compound & symmetry & case & observed & functional & remark & result \\
\hline
Y$_{3}$Ir & Pnma & - & - & r2SCAN & - & elongation of the equilibrium crystal habit 1.07; degree of flatness of the equilibrium particle shape 1.071; fraction of the Wulff shape covered by the predominant {hkl} family 24 %; mean surface energy of the equilibrium morphology 1.12 J m⁻²; formation energy at a particle size of 5 nm -0.363 eV/atom; equilibrium morphology sphericity 0.97 \\
Mn$_{5}$Co$_{6}$Ge & Immm & - & - & r2SCAN & - & modulus of rigidity (G) 121 GPa; Young's modulus of elasticity 305 GPa \\
ZnAl$_{2}$GeN$_{4}$ & I$\bar{4}$2m & - & - & r²SCAN+rVV10 & - & ρ 4.77 g/cc; decomposition energy (negative if stable) 9 meV atom⁻¹; atomization energy per atom 5.08 eV/atom \\
LaMn$_{2}$Si$_{2}$ & I4/mmm & - & - & r2SCAN & - & formation energy of the most stable exchange antisite pair 2.30 eV \\
LaCu$_{2}$In & Fm$\bar{3}$m & compare: mixture & volume 20.04 Å³/atom (diffraction) & LDA & - & volume V calculated within the local density approximation (LDA) 18.77 Å³ per atom; E$_{f}$ (LDA) -0.255 eV/atom \\
Ag$_{16}$Sn$_{7}$MoTe$_{16}$Se$_{8}$ & Pm & spin polarisation off & - & r²SCAN+rVV10 & - & formation energy from the elements -0.13 eV/atom \\
N1 Pr3 Tl1 & Pm$\bar{3}$m, #221 & - & - & r2SCAN & - & bulk modulus B$_{0}$ 78 GPa \\
AcNiSn & P2$_{1}$/c & - & - & r2SCAN & - & formation energy from the elements -0.60 eV/atom \\
Mn2Co3Al & Cmmm & elements: Co and Mn & - & r2SCAN & - & formation energy E$_{f}$ of the most favorable Co–Mn swap defect 0.15 eV \\
Nb$_{5}$InC$_{2}$ & Immm & - & - & r2SCAN & - & net spin moment 0.00 μ_B/atom \\
SrAgGe$_{2}$ & Pnma & neutral V$_{\mathrm{Sr}}$, Sr-rich & - & r2SCAN & - & defect formation energy 3.35 eV \\
Ta$_{3}$In & P4/mmm & - & - & r²SCAN+rVV10 & - & ρ 14.75 g/cc; decomposition energy (negative if stable) -1 meV atom⁻¹; atomization energy per atom 6.93 eV/atom; density of states at the Fermi level 0.48 per eV per atom \\
AgAlSiSe$_{4}$ & I$\bar{4}$ & - & - & r2SCAN & - & ion-clamped dielectric constant (r²SCAN) 5.85 \\
Ca2BeN2 & C2/m & - & - & r2SCAN & - & net spin moment 0.00 μ_B/atom \\
MgZnTe$_{2}$ & P$\bar{4}$m2 & - & - & HSE06 & - & net spin moment 0.00 μ_B/atom \\
MgHg$_{2}$CdSe$_{4}$ & I$\bar{4}$2m & H$_{\mathrm{i}}$ & - & the study of a defect (r²SCAN+rVV10, against HSE06's band edges) & - & formation energy of the defect with the Fermi level at mid-gap, under growth conditions that favour it 0.97 eV \\
MgGeP$_{2}$ (magnesium germanium phosphide) & I$\bar{4}$2d & - & - & r2SCAN & - & separation ΔE between the top valence band and the next lower band at the hole band edge 0.23 eV \\
La$_{2}$Zn$_{3}$Ga$_{5}$ & Ibam & (0 2 1) surface plane & - & r2SCAN & - & specific surface energy 1.10 J m⁻² \\
Nd2SiS & Cmcm & (010) surface & - & r2SCAN & on the Nd side of (010), C next to Nd, H to Nd and Si & r2SCAN E$_{act}$ for CH$_{4}$_ads dissociation 1.22 eV; r²SCAN barrier height E$_{b}$ for dissociative chemisorption of gaseous CH$_{4}$ 1.11 eV; final-state energy for CH$_{4}$ dissociation onto adjacent sites (r2SCAN) 0.29 eV; TS energy for CH$_{4}$ bond scission calculated with the r2SCAN meta-GGA 1.11 eV \\
HfMn$_{3}$ & P3m1 & - & - & r2SCAN & - & mean formation energy of a set of vacancies 2.07 eV \\
In$_{7}$Sb$_{24}$AsS$_{48}$ & Cm & - & - & r²SCAN+rVV10 & - & ρ 4.24 g/cc; decomposition energy (negative if stable) 109 meV atom⁻¹; atomization energy per atom 3.26 eV/atom \\
MgIn$_{2}$Te$_{4}$ (magnesium indium telluride) & I$\bar{4}$ & - & - & the study of doping limits (r²SCAN, against HSE06's band edges) & - & CBM energy minus n-type Fermi-level pinning energy 0.36 eV; p-type Fermi-level pinning energy above the valence-band maximum 0.81 eV; min(n-type doping limit below CBM, p-type doping limit above VBM) 0.36 eV \\
V$_{4}$Al$_{2}$CN & P$\bar{3}$m1 & (0001) surface plane & - & RPA, on RPBE's structures & - & RPA adsorption energy of CO -2.08 eV \\
kesterite CZTS & - & - & density 4.6 g/cm³ (kesterite, X-ray density from cell and atomic weights, approximate) & r2SCAN & - & ρ 4.60 g/cc; decomposition energy (negative if stable) 2 meV atom⁻¹; atomization energy per atom 3.62 eV/atom \\